Calculated properties

crystal  symmetry  system  measured  theory  remark  calculated Eg^dir [eV]
CuPt-ordered AlGaAs2  -  at 1 GPa  -  HSE06@PBE  -  1.482
NaCuSe  P4/nmm  -  -  PBE  doubtful: the gap is so narrow that the bands may be crossed or inverted  0.016
YLuO3  P63/mmc  -  -  mBJ  -  5.254
GaScInN3  P3m1  -  -  PBEsol  -  1.460
MgKCsSe2  P-4m2  -  -  PBEsol  -  1.777
SnSi2O6  C2  +2% [001] uniaxial strain  -  rev-vdW-DF2  -  3.396
BeLiAs  P4/nmm  (110) biaxial strain, ε∥ = +2.25%, ε⊥ = 0  -  r²SCAN+D3(BJ)  -  1.765
KCdF3  Pm-3m  on the lattice of KZnF3  -  PBEsol  -  6.435
BAlAsSb  R3m  -  -  PBEsol+D3  -  1.252
Sb2Te3  -  nanosheet, isotropic in-plane strain of +3%  -  r²SCAN+D3(BJ)  -  0.934
Al2InAs3  P3m1  -  -  revPBE  -  0.634
Al2PAs  P3m1  -  -  HSE03  -  2.444
SnBa3S5  I4/mcm  (001) biaxial strain, ε∥ = +3%, ε⊥ = 0  -  PBE+D3(BJ)  -  1.536
GeSn3O8  P312  -  -  LDA  -  2.066
Al2InP3  P3m1  -  -  PBEsol  -  1.668
AlGa2YN4  Pm  ε_biax = -0.8% in the (001) plane  -  PBEsol  -  1.794
thortveitite-type Cd2As2O7  -  -  -  PBE  -  1.751
W2Pb6O10Br3Cl  Amm2  +1% [001] uniaxial strain  -  HSE06@PBE  -  3.929
TiWO5  I4mm  at 16 GPa  -  PBEsol  -  1.019
tetragonal TiPbO3  P4mm  -  -  PBE  -  2.884
rock-salt GaN  -  -  GaN (P63mc): band gap 3.3 eV (298 K)  HSE06@PBE  -  3.425
AlGa3Sb4  P3m1  -  -  HSE06@PBE  -  0.719
Ag8O3S  P-42m  -  -  PBE  -  0.213
AlScIn4N6  P3m1  at 10 GPa  -  r2SCAN  -  1.247
cubic perovskite TiBaO3  -  -  band gap 3.41 eV (thermal gap from high-temperature equilibrium conductivity (above 600 C), conductivity minimum vs PO2)  r2SCAN  -  2.461
Ga2TeSe  R3m  -1.5% biaxial strain in the (0001) plane  GaTe0.5Se0.5 (alloy, monoclinic, C2/m): band gap 1.8 eV (nanostructure, photoluminescence)  PBEsol+D3  -  0.527
GeBi2Se2Te2  -  nanosheet  -  HSE06@PBE  -  1.161
Li2SrSnS4  I-42m  at 3 GPa  Li2SrSnS4 (tetragonal, I-42m) at ambient pressure: band gap 3.1 eV  HSE06@PBE  -  3.589
AlIn2P2As  Imm2  -2% [010] uniaxial strain  -  HSE06@PBE  -  1.769
ZnO  P6_3/mmc  -  ZnO (P63mc): band gap 3.2 eV (bulk)  GW (G0W0 from PBE)  -  1.745
TiSnS4  Pc  -  -  HSE06  doubtful: the k-points may have missed a band edge, or a crossing of bands  0.984
2H-GaAgO2  P6_3/mmc  -  GaAgO2 (Pna21): band gap 2.2 eV (powder)  PW91  -  1.665